First-principles data

PBEsol gives FeS2I in No. 12 (+4.5% biaxial strain in the (001) plane) a net magnetic moment μ of 0.00 μB/atom. PET-OMat-S (machine-learned potential) gives InSbS2 in No. 12 (remark: without LO-TO splitting) a maximum zone-center phonon frequency (no LO-TO splitting) of 318 1/cm. HSEsol gives ordered TiIn0.8Ga0.2 in No. 123 a calculated band gap of 0.00 eV. optB88-vdW gives BiNb2O6 in No. 12 an electronic density of states near the Fermi level (within about 0.2 eV) of 0.447 states/eV per atom. PBEsol predicts that UAsSe in P4/nmm has a mass density of 10.40 g/cc, an avg. NN distance r_NN of 2.828 angstrom, a length of lattice vector a of 3.918 angstrom, a unit-cell parameter c of 8.153 angstrom and an average distance from the As site to its 8 nearest neighbors of 2.878 angstrom. Measurements on it find a density of 9.831 g/cm³ (PbFCl type, X-ray diffraction) and a = 3.981, c = 8.371 Å (diffraction). r2SCAN+D3(BJ) predicts that Ti3S2Te4 in No. 156 has a formation enthalpy of -1.08 eV atom⁻¹. r2SCAN+D3(BJ) gives Ta4Ti4TeSe3 in No. 107 (remark: doubtful) an elastic stiffness coefficient c11 of 248.3 GPa, an elastic stiffness coefficient c12 of 55.79 GPa, a VRH Poisson's ratio of 0.227 and a longitudinal wave velocity of the polycrystalline aggregate of 3.804 km/s. LDA predicts that ReO3-type WO3 (at 5 GPa) has a mean atomic volume of 13.3 Å³/atom. In the lab, WO3 (P21/c) at ambient pressure shows a volume of 13.22 Å³/atom (diffraction).